DFT results

Q: What does DFT-PBEsol give for the (10-10) face of wurtzite indium(III) antimonide (thickness t = 4.0 Å)?
A: The E<sub>vac</sub> − E<sub>VBM</sub> is 4.85 eV.
Measurements on InSb (F-43m) find an ionisation energy of 4.77 eV.

Q: What does DFT (LDA) give for P substituting for S (site 2 of 3) in Zr<sub>2</sub>Sn<sub>2</sub>S<sub>5</sub>Se<sub>3</sub> (Cm) (1 in every 10 substituted)?
A: The substitution energy is 2.37 eV.

Task: estimate the DFT-PBE result for the (010) surface of monoclinic ZrO2 (P21/c) (5.2 Å film) (remark: doubtful: it includes the strain energy of another functional's geometry).
Answer: surface energy γ 2.23 J/m^2
Experiment gives ZrO2 (monoclinic, P21/c) a mean surface energy of 1.9 J/m² (surface enthalpy, derived from calorimetric data).

Q: What does PBE+D3(BJ) give for Pb substituting for In in CuPt-ordered InGaP<sub>2</sub> (1 in every 7 substituted) (remark: doubtful)?
A: The net spin magnetisation per cell is 0.359 μB and the max. atomic spin moment m<sub>s</sub> is 0.039 μB.

Q: What does DFT (r2SCAN) give for As substituting for Ge (site 4 of 4) in Ge<sub>2</sub>Si<sub>5</sub> (Imm2) (1 in every 8 substituted)?
A: The substitution energy is 0.51 eV.

Q: What does PBE+D3(BJ) give for Hf<sub>2</sub>SSe<sub>2</sub>Te (P3m1)?
A: The elastic stiffness coefficient c<sub>44</sub> is 14.41 GPa and the Poisson's ratio ν<sub>H</sub> in the Hill approximation is 0.211.

Q: What does DFT-PBE give for the (10-10) face of Ta<sub>2</sub>WN<sub>3</sub> (P-62m) (thickness t = 8.9 Å)?
A: The E<sub>vac</sub> − E<sub>F</sub> is 4.69 eV.

Q: What does DFT-PBE give for Ru<sub>2</sub>CoNiAl<sub>4</sub> (R-3m)?
A: The length of lattice vector a is 4.158 Å and the unit-cell edge length c is 20.35 Å.

Task: estimate the revPBE result for the (110) face of MnCoPd<sub>2</sub> (Pmmm) (thickness t = 4.4 Å).
Answer: E<sub>vac</sub> − E<sub>F</sub> 4.55 eV

Q: What does DFT-PBEsol give for tetragonal spinel lithium zinc niobate?
A: The length of lattice vector a is 6.063 Å and the unit-cell edge length c is 8.347 Å.
Measurements on it find a = 6.082 Å (tetragonally distorted spinel).

Task: estimate the PET-OMAD-S+D3(BJ) (machine-learned potential) result for trilithium arsenide (P6/mmm).
Answer: mean atomic volume 20.0 A^3/atom
When Li3As (P63/mmc) is measured, the volume is 16.27 Å³/atom (diffraction).

Q: What does B3LYP give for the (001) face of titania (Pnma) (thickness t = 18.1 Å)?
A: The E<sub>vac</sub> − E<sub>VBM</sub> is 7.74 eV.
In the lab, TiO2 (P42/mnm) shows an ionisation energy of 7.36 eV (single crystal, (001) face, photoelectron spectroscopy).

Q: What does PBE+D3(BJ) give for a sheet of Bi3SbTe6 (Cm) (1 layer)?
A: The electron affinity χ is 4.24 eV.

Q: What does DFT-PBEsol give for Hf substituting for Si in CsCl-type SiRu (Pm-3m) (1 in 16)?
A: The D(E) averaged from about 0.4 eV below to about 0.4 eV above E<sub>F</sub> is 0.177 states/eV per atom.

Task: estimate the rSCAN result for the (010) face of Hg<sub>2</sub>ZnTe<sub>3</sub> (Imm2) (thickness t = 13.8 Å).
Answer: E<sub>vac</sub> − E<sub>VBM</sub> 5.23 eV

Task: estimate the DFT (LDA) result for the (311) face of AuGe<sub>2</sub> (Fm-3m) (thickness t = 9.3 Å).
Answer: calculated VBM–CBM gap 0.00 eV

Task: estimate the rev-vdW-DF2 result for the neutral Mo self-interstitial in W<sub>3</sub>MoS<sub>2</sub>Se<sub>6</sub> (Cm) (supercell size: 24 atoms, reference: pure elements).
Answer: formation enthalpy 3.57 eV

Task: estimate the revPBE result for a neutral vacancy on the Ge sublattice (site 1 of 2) in alpha-germanium(IV) nitride (28 atoms/cell) (remark: doubtful: the moment doesn't fit the electron count, so bands are partly filled on this k-mesh).
Answer: calculated widest band gap in the vicinity of the Fermi level 1.336 eV and calculated E<sub>LUMO</sub> − E<sub>HOMO</sub> 0.000 eV

Q: What does DFT-PBEsol give for a neutral O vacancy (site 3 of 4) in ZnSiO3 (Imm2) (30-atom cell)?
A: The mean radial displacement of the defect's first coordination shell (positive outward) is -0.059 Å and the displacement d<sub>max</sub> of the most displaced host atom is 0.073 Å.

Q: What does B3LYP give for Mg<sub>6</sub>Al<sub>2</sub>ScGaO<sub>12</sub> (Pm)?
A: The calculated VBM–CBM gap is 5.36 eV.

Task: estimate the DFT-PBE result for W substituting for Mo in HfZrMo4 (F-43m) (25% W).
Answer: D(E) averaged from about 0.4 eV below to about 0.4 eV above E<sub>F</sub> 0.561 states/eV per atom

Task: estimate the DFT-PBE result for the (11-20) face of AuYS<sub>2</sub> (P3m1) (thickness t = 4.4 Å).
Answer: E<sub>vac</sub> − E<sub>VBM</sub> 4.86 eV

Q: What does DFT-PBEsol give for neutral H at an interstitial site in B2 ZrRu (Pm-3m) (32 atoms/cell)?
A: The displacement d<sub>max</sub> of the most displaced host atom is 0.120 Å.

Task: estimate the DFT-PBEsol result for S substituting for N in molybdenum mononitride (P6<sub>3</sub>/mmc) (1 in every 16 substituted).
Answer: D(E) averaged from about 0.4 eV below to about 0.4 eV above E<sub>F</sub> 0.447 states/eV per atom